- BaIn2TeSe3 [C2, monoclinic], -3% biaxial strain in the (100) plane: HSE06 calculated energy band gap 2.4 eV
- rock-salt HfN [Fm-3m, cubic], +0.8% uniaxial strain along [111]: HSE06 calculated energy band gap 0.0 eV [measured: unstrained HfN (Fm-3m): band gap 0 eV (a metal, no gap)]
- beta-Ge3N4 [P6_3/m, hexagonal], -3% biaxial strain in the (10-10) plane: HSE06 calculated energy band gap 3.9 eV
- WSi2C3 [P6_3mc, hexagonal]: PBEsol calculated energy band gap 0.0 eV
- LiC2HO2 [P-1, triclinic]: HISS calculated energy band gap 5.1 eV
- CaPtO3 [Cmcm, orthorhombic]: HSE06 calculated energy band gap 3.2 eV
- half-Heusler TiPtGe [F-43m], -1% uniaxial strain along [111]: revPBE0 calculated energy band gap 2.3 eV
- Nb2Ni3RhAl6 [I4mm, tetragonal], at 10 GPa: HSE06 calculated energy band gap 0.0 eV
- BaGeF6 [Fm-3m]: r2SCAN calculated energy band gap 7.3 eV
- PbMg3Zn2Se6 [Cm, monoclinic]: HSE06 calculated energy band gap 2.5 eV
- Y2NiZnSi2 [Pmm2], at 5 GPa: r2SCAN+rVV10 calculated energy band gap 0.0 eV
- TiTaP [Pmmn, orthorhombic], on the lattice of TiVP: MS-B86bl calculated energy band gap 0.0 eV